DFT-HSE06 predicts that rhombohedral Al1 As1 O3 (#148) has a computed least direct gap of 5.73 eV.
DFT-HSE06 gives tetragonal K1 Na1 O1 (#98) a computed least direct gap of 1.20 eV.
DFT-HSE06 gives orthorhombic S3 Sc1 Y1 (#62) a computed least direct gap of 2.95 eV.
DFT-HSE06 predicts that triclinic I4 Nb1 Se4 Si1 (#2) has a computed least direct gap of 1.29 eV.
r2SCANh gives tetragonal Cu1 F1 Se1 Sr1 (#129) a computed least direct gap of 2.45 eV, a density of 5.70 g/cm³ and an energy above competing phases of -39 meV/atom. Experimentally, Cu1 F1 Se1 Sr1 (P4/nmm) has a band gap of 2.8 eV (film, UV-vis-NIR optical transmission).
DFT-HSE06 gives monoclinic Cs2 Sn1 Te3 (#12) a computed least direct gap of 1.74 eV.
DFT-HSE06 gives rhombohedral Bi2 Cl9 Cs3 (#160) a computed least direct gap of 4.57 eV. When Bi2 Cl9 Cs3 (Pnma) is measured, the smallest direct gap is 4.42 eV (295 K, continuum onset).
DFT-r2SCAN predicts that rhombohedral Fe2 K1 Li1 O4 (#146) has a computed least direct gap of 2.86 eV.
DFT-HSE06 predicts that Lu4O5F2 (R-3m) has a computed least direct gap of 6.06 eV and a density of 9.77 g/cm³.
r2SCANh predicts that tetragonal Mn1 Na1 O2 (#141) has a computed least direct gap of 2.31 eV and a density of 4.46 g/cm³. In the lab, Mn1 Na1 O2 (β, Pmmn) shows a density of 4.2 g/cm³.
DFT-HSE06 gives tetragonal Br2 Cs1 Lu3 O4 (#123) a computed least direct gap of 3.33 eV.
HSEsol predicts that orthorhombic K2 S3 Ti1 (#63) has a computed least direct gap of 2.02 eV, a density of 2.38 g/cm³ and an energy above competing phases of -33 meV/atom.
DFT-HSE06 gives trigonal Ba1 Ra1 S6 Ti2 (#156) a computed least direct gap of 0.85 eV.
DFT-HSE06 predicts that monoclinic F7 Hf1 Na3 (#8) has a computed least direct gap of 8.54 eV, a density of 4.10 g/cm³ and an energy above competing phases of 11 meV/atom.
HSEsol gives tetragonal Se4 Si1 Tl2 Zn1 (#121) a computed least direct gap of 0.90 eV, a density of 6.77 g/cm³ and an energy above competing phases of 12 meV/atom.
DFT-HSE06 gives monoclinic Cs2 P4 S11 (#5) a computed least direct gap of 2.89 eV.